* (10-10) Cd<sub>5</sub>ZnSe<sub>6</sub> surface in P31m, 12.8 Å film: HSE theoretical band gap E<sub>g</sub> 2.2 eV
* (110) zinc-blende ZnTe surface, 4.3 Å film: HSE06@PBE valence band maximum below the vacuum level 5.9 eV [measured: ionisation energy 5.76 eV ((110) face)]
* In2AlNAs2 in I-4m2, (100) surface, 5.9 Å film: HSEsol theoretical band gap E<sub>g</sub> 0.6 eV
* Hf2InTe4 in P2/m, neutral In-on-Hf antisite (site 2 of 2), 28-atom cell: BEEF-vdW N(E) within ~0.4 eV of E<sub>F</sub> 0.344 states/eV per atom
* (100) NbPt<sub>2</sub> surface in Immm, 5.6 Å film: PET-MAD-S 1.6 (machine-learned potential) surface energy 2.5 J m⁻²
* (110) Rb<sub>2</sub>IrO<sub>2</sub>F<sub>4</sub> surface in C2/m, 10.3 Å film: DFT-LDA workfunction 4.0 eV
* Ba<sub>4</sub>Al in I4/m: PET-OMAD-S (machine-learned potential) cell volume per atom 48 A^3/atom
* (10-10) Ta<sub>2</sub>Ni<sub>3</sub>Al surface in P6<sub>3</sub>/mmc, 8.4 Å film: EAM (force field) surface energy 2.1 J m⁻²